With r2SCAN, we obtain for K2NiF4-type Rb2MgF4 (space group I4/mmm) an energy of formation of -3.40 eV per atom.
Calculations on La2SeO5 (space group Aem2) with r2SCAN+rVV10 yield an energy of formation of -2.79 eV per atom.
Calculations on BiOI (bismuth oxide iodide) (space group C2/m) with HSE06+D3(BJ) yield a computed band gap of 1.94 eV. When BiOI (P4/nmm) is measured, the band gap is 1.7 eV (powder, diffuse-reflectance absorption edge).
With PBEsol, we obtain for Sn₂AgAlSr (space group I4̄m2) an energy of formation of -0.32 eV per atom.